Simulation summary

compound & space group & case & functional & remark & result & experiment \\
\hline
Ti2MnFe & Fm-3m & (110) surface, 4.1 Å film & PBEsol & - & work function 4.32 eV & - \\
WPt6Ni & P4/mmm & Ir substituting for Pt (next to 8 Pt and 4 W), 1 in 24 & r2SCAN & - & lattice parameter a 3.915 Å; c lattice constant 7.711 Å; mean distance between the dopant and its 12 nearest neighbours 2.736 Å; volumetric strain based on volume per atom -0.239 % & - \\
Nb₂HfTe₆ & C2/m & nanosheet, 1L & r²SCAN+D3(BJ) & - & mean NN distance 2.807 Å; vertical distance between the top and bottom atoms 3.763 Å; lattice parameter a 3.757 Å; length of lattice vector b 19.66 Å & - \\
WCoPt & Imm2 & (110) surface, 10.9 Å film & r2SCAN & - & mean NN distance 2.524 Å; film thickness measured between the outermost atomic centers 8.768 Å; min. internuclear distance 2.441 Å & - \\
Ag2MnI4 & P-42m & Ga substituting for Mn, 1 in 4 & LDA & - & calculated maximum bandgap in the neighbourhood of the Fermi energy 1.088 eV; calculated E_gap (HOMO-LUMO) 0.115 eV & - \\
NaCl-type lithium iodide(110) surface & - & slab thickness = 10.5 Å & evGW0@r²SCAN & - & calculated direct gap Eg,dir 6.270 eV & bulk LiI (Fm-3m): optical gap 5.94 eV (lowest exciton peak) \\
CdTlSbBr₆(112̄0) surface & P312 & slab thickness = 10.7 Å & HISS & - & calculated direct gap Eg,dir 4.018 eV & - \\
BiAlTe3 & P21/m & (010) surface, 4.1 Å film & HSE06 & doubtful: it includes the strain energy of another functional's geometry & E_surf 0.14 J/m2 & - \\
AuYSi & P6₃/mmc & - & LDA & - & D(E) averaged from about 0.4 eV below to about 0.4 eV above EF 0.474 states/eV per atom & - \\
PdZrGe(010) surface & P2₁/m & slab thickness = 3.9 Å & PBEsol & doubtful: the gap is so narrow that the bands may be crossed or inverted & calculated band gap 0.12 eV & - \\
Nb₃Ta₃AsP₅ & Cm & neutral antisite P on the Ta sublattice (site 1 of 3), 36 atoms per supercell, pure elements as reference & MACE-MPA-0 (machine-learned potential) & - & energy of formation 2.95 eV & - \\
ordered Ga₀.₈Al₀.₂As₀.₈Sb₀.₂(112̄0) surface & R3m & slab thickness = 6.1 Å & r2SCAN & - & calculated band gap 0.49 eV & - \\
Pd₅Mg₂P₂ & P4/mmm & Ag dopant on a Pd site (14-fold site), 1-in-20 replacement & PBEsol & - & D(E) averaged from about 0.4 eV below to about 0.4 eV above EF 0.244 states/eV per atom & - \\
Nb₂Ta₈Zr(001) surface & C2/m & slab thickness = 21.4 Å & HSE06 & - & D(E) averaged from about 0.2 eV below to about 0.2 eV above EF 1.038 states/eV per atom & - \\
CsRbAg2HfSe4 & P2 & Ta substituting for Hf, 1 in 4 & PBEsol & - & ΔE_sub 2.55 eV & - \\
MnSbTe & - & neutral Mn vacancy defect in a sheet, 36-atom simulation cell & HSE03 & doubtful: this k-mesh is coarse for a metal & work function 4.31 eV & - \\